First-principles data

[DD-r2SCANH+SOC] orthorhombic C₆H₄IN₃ (Fdd2): calculated Eg (direct) = 4.877 eV
[PBEsol0] cubic O6 Pb1 Sr2 U1 (Fm-3m): calculated Eg (direct) = 3.043 eV
[B3PW91] rhombohedral Ga1 In1 Se6 Zn3 (R3): calculated Eg (direct) = 2.358 eV
[GW (G0W0@PBEsol)] monoclinic Ag1 H2 Na1 S2 (Pm): calculated Eg (direct) = 2.943 eV
[DFT-LDA] orthorhombic Al3 Ga5 P8 (Amm2): calculated Eg (direct) = 1.490 eV
[HSE06@PBE] monoclinic Bi4 Ge1 Sn1 Te8 (Cm), +3% uniaxial strain along [010], other dimensions held (remark: doubtful: the k-points may have missed a band edge, or a crossing of bands): calculated Eg (direct) = 0.280 eV
[M08-HX] orthorhombic Ba1 Hf1 S4 Sr1 (Cmmm), +0.5% biaxial strain in the (001) plane: calculated Eg (direct) = 3.975 eV
[DFT (PBEsol)] monoclinic Ge2 S3 Te1 Zn2 (Cm), on the lattice of Ge2Sn2S3Te: calculated Eg (direct) = 0.804 eV
[MS-PBEl] orthorhombic hafnia (Pbcn), -1.5% uniaxial strain along [001]: calculated Eg (direct) = 5.054 eV; vs experiment: unstrained HfO2 (monoclinic, P21/c): smallest direct gap 5.61 eV (powder, 300 K, diffuse reflectance)
[SCAN] triclinic Al1 Au2 In1 S1 Se3 (P1): calculated Eg (direct) = 2.030 eV
[DFT (PBEsol)] rhombohedral Cd3 Se2 Te3 Zn2 (R3m), +4.5% shear strain between [1-100] and [0001]: calculated Eg (direct) = 0.300 eV
[DFT-LDA] orthorhombic Br1 C1 N1 (Imm2): calculated Eg (direct) = 4.448 eV